{"formula": "Hf₂ZrS₆", "sg": "C2/m, #12", "xc": "DFT (LDA)", "calculated band gap [eV]": 0.7}
{"formula": "PtSeTe", "sg": "P3m1", "case": "(11-20) surface, 7.9 Å film", "xc": "DFT-PBEsol", "calculated band gap [eV]": 0.0}
{"formula": "CaCdS₂O₈", "sg": "Amm2, #38", "xc": "revPBE+D3(BJ)", "calculated band gap [eV]": 3.7}
{"formula": "In", "sg": "I4/mmm", "case": "(001) surface, 11.4 Å film", "xc": "DFT (r2SCAN)", "calculated band gap [eV]": 0.0, "measured": "bulk In (I4/mmm): band gap = 0 eV (a metal, no gap)"}
{"formula": "WMoSe4", "sg": "Pmmn", "case": "sheet, 1 layer", "xc": "DFT (LDA)", "calculated band gap [eV]": 1.5, "measured": "Mo0.5W0.5Se2 (monolayer, P63/mmc): optical gap = 1.65 eV (monolayer, 12 K, photoluminescence)"}
{"formula": "ordered Ge₀.₅Si₀.₅P", "sg": "Cm, #8", "xc": "PBE+D3", "calculated band gap [eV]": 0.4}
{"formula": "CsKSnCl6", "sg": "F-43m", "xc": "DFT-PBE", "calculated band gap [eV]": 2.6}
{"formula": "ordered Mg₀.₂₅Cd₀.₅Zn₀.₂₅S (11-20) surface", "sg": "P3m1, #156", "case": "10.0 Å slab", "xc": "DFT-PBEsol", "calculated band gap [eV]": 2.1}
{"formula": "2H-tungsten ditelluride", "sg": "P6₃/mmc, #194", "case": "ultrathin sheet, 1L", "xc": "HSE06@PBE", "calculated band gap [eV]": 1.5, "measured": "WTe2 (1T'): band gap = 0.06 eV (monolayer, film, epitaxial, approximate, spin-orbit gap, STS and ARPES)"}
{"formula": "ordered AlP₀.₅Sb₀.₅ (11-20) surface", "sg": "R3m, #160", "case": "4.1 Å slab", "xc": "hybrid DFT (HSE06)", "calculated band gap [eV]": 2.5}
{"formula": "Sn₂Ge₂C", "sg": "Cm, #8", "xc": "DFT-PBE", "calculated band gap [eV]": 0.0}
{"formula": "ordered In₀.₅Ga₀.₅S", "sg": "R3m, #160", "xc": "GW (G0W0@PBE)", "calculated band gap [eV]": 1.7}